First-principles data

At the r2SCAN level, Cu substituting for Ru in MgLaRu2Ge2 in P4mm (1 in 8) shows a cell parameter a of 4.275 Å, a cell parameter along the c axis of 6.525 Å, a mean distance between the dopant and its 4 nearest neighbours of 2.491 Å and a relative change in mean atomic volume of -0.411 %.

According to r²SCAN+D3(BJ), I on the S site (site 4 of 5) in ordered HfSnS2.5Se1.5 in P3m1, No. 156 (1/15 substitution) has a cell parameter a of 3.717 Å, a cell parameter along the c axis of 24.62 Å, a mean distance between the dopant and its 3 nearest neighbours of 3.031 Å and a relative change in mean atomic volume of 3.226 %.

According to r2SCAN, alpha-Cl3NY2 has a cell parameter a of 12.83 Å, a lattice parameter b of 6.689 Å and a cell parameter along the c axis of 6.115 Å. In the lab, Cl3NY2 (Pbcn) shows a = 12.761, b = 6.676, c = 6.1 Å (on the paper's own axes).

At the r²SCAN+D3(BJ) level, Te on the I site in H2INa in P2_1/m, No. 11 (1/8 substitution) shows a cell parameter a of 4.432 Å, a lattice parameter b of 4.458 Å, a cell parameter along the c axis of 9.420 Å, a mean distance between the dopant and its 5 nearest neighbours of 3.202 Å and a relative change in mean atomic volume of 0.827 %.

According to r2SCAN, stannite CdCu2GeTe4 has a cell parameter a of 6.188 Å and a cell parameter along the c axis of 11.98 Å. Experimentally, it has a = 6.121, c = 11.913 Å (stannite, 300 K).

At the r2SCAN level, Sn on the Nb site in ordered Ta0.8Nb0.2W in P4/mmm, No. 123 (1/4 substitution) shows a cell parameter a of 3.232 Å, a cell parameter along the c axis of 16.16 Å, a mean distance between the dopant and its 8 nearest neighbours of 2.844 Å and a relative change in mean atomic volume of 0.500 %.

According to PBEsol, NiPt2Ru3 in P3m1, No. 156 has a cell parameter a of 2.705 Å, a cell parameter along the c axis of 12.81 Å, a density of 15.39 g/cc, an average nearest-neighbor distance of 2.606 Å and a minimum distance between any two atoms of 2.520 Å.

At the r2SCAN level, Co substituting for Pd in MnFe2Pd2Ni7 in P-4m2 (1 in 8) shows a cell parameter a of 3.606 Å, a cell parameter along the c axis of 10.81 Å, a mean distance between the dopant and its 12 nearest neighbours of 2.526 Å and a relative change in mean atomic volume of -0.827 %.

According to PBEsol, W on the Mo site in D019 Co3Mo (25% W-doped) has a cell parameter a of 5.041 Å, a cell parameter along the c axis of 4.033 Å, a mean distance between the dopant and its 12 nearest neighbours of 2.518 Å and a relative change in mean atomic volume of 0.161 %.

According to r²SCAN+rVV10, V substituting for Ga (site 2 of 2) in γ-GaSe in R3m (12.5% V) has a cell parameter a of 3.772 Å, a cell parameter along the c axis of 24.04 Å, a mean distance between the dopant and its 4 nearest neighbours of 2.463 Å and a relative change in mean atomic volume of 0.672 %.

At the r2SCAN level, ZrTa2Nb3 in P4/mmm shows a cell parameter a of 3.335 Å and a cell parameter along the c axis of 10.15 Å.

According to r2SCAN, Cd substituting for Nb in monoclinic AlNbO4 in C2/m (25% Cd) has a cell parameter a of 12.23 Å, a lattice parameter b of 3.750 Å, a cell parameter along the c axis of 6.671 Å, a mean distance between the dopant and its 6 nearest neighbours of 2.279 Å and a relative change in mean atomic volume of 3.620 %.

According to r2SCAN, Ga on the Al site (site 1 of 2) in Al3MoNb12 in Pmmm, No. 47 (1/6 substitution) has a cell parameter a of 5.171 Å, a lattice parameter b of 5.217 Å, a cell parameter along the c axis of 10.34 Å, a mean distance between the dopant and its 12 nearest neighbours of 2.895 Å and a relative change in mean atomic volume of -0.155 %.

At the r2SCAN level, P substituting for Ge in ilmenite-type ZnGeO3 in R-3 (1 in 8) shows a cell parameter a of 4.958 Å, a cell parameter along the c axis of 13.97 Å, a mean distance between the dopant and its 6 nearest neighbours of 1.737 Å and a relative change in mean atomic volume of 0.512 %.

According to r2SCAN, Mo substituting for V in NbV2C in Cmcm (1 in 12) has a cell parameter a of 3.094 Å, a lattice parameter b of 8.912 Å, a cell parameter along the c axis of 6.949 Å, a mean distance between the dopant and its 5 nearest neighbours of 2.345 Å and a relative change in mean atomic volume of 1.130 %.

According to PBEsol, YMn8Fe4 in Immm (remark: doubtful) has a cell parameter a of 4.596 Å, a lattice parameter b of 8.134 Å and a cell parameter along the c axis of 8.135 Å.

According to r2SCAN, Se on the Te site in BiLa2Te in R-3m, No. 166 (1/7 substitution) has a cell parameter a of 4.641 Å, a cell parameter along the c axis of 22.64 Å, a mean distance between the dopant and its 6 nearest neighbours of 3.180 Å and a relative change in mean atomic volume of -1.225 %.

According to r2SCAN, Bi on the As site in AsCu3SSe3 in Cm, No. 8 (1/4 substitution) has a cell parameter a of 7.802 Å, a lattice parameter b of 7.824 Å, a cell parameter along the c axis of 6.751 Å, a mean distance between the dopant and its 4 nearest neighbours of 2.686 Å and a relative change in mean atomic volume of 2.485 %.

At the r²SCAN+rVV10 level, stannous telluride in Pnma, No. 62 shows a cell parameter a of 12.23 Å, a lattice parameter b of 4.420 Å and a cell parameter along the c axis of 4.769 Å.

According to r2SCAN, AgAu2Pd9 in P4/mmm, No. 123 has a cell parameter a of 3.958 Å and a cell parameter along the c axis of 11.88 Å.

At the r2SCAN level, Ba2BiNbO6 in R3 shows a cell parameter a of 5.989 Å and a cell parameter along the c axis of 16.50 Å.

According to PBEsol, Sn on the Pb site (next to 2 Se and 4 Te) in Cd3Pb4SeTe6 in C2/m, No. 12 (25% Sn-doped) has a cell parameter a of 14.48 Å, a lattice parameter b of 4.382 Å, a cell parameter along the c axis of 13.07 Å, a mean distance between the dopant and its 6 nearest neighbours of 3.087 Å and a relative change in mean atomic volume of -1.119 %.

According to r2SCAN, Si on the Ga site (site 3 of 3) in ordered Ga0.875Al0.125As in R3, No. 146 (1/14 substitution) has a cell parameter a of 9.875 Å, a cell parameter along the c axis of 11.93 Å, a mean distance between the dopant and its 4 nearest neighbours of 2.465 Å and a relative change in mean atomic volume of -0.525 %.

According to rVV10, Ge3ZnO4 in Pm (remark: doubtful) has a cell parameter a of 4.447 Å.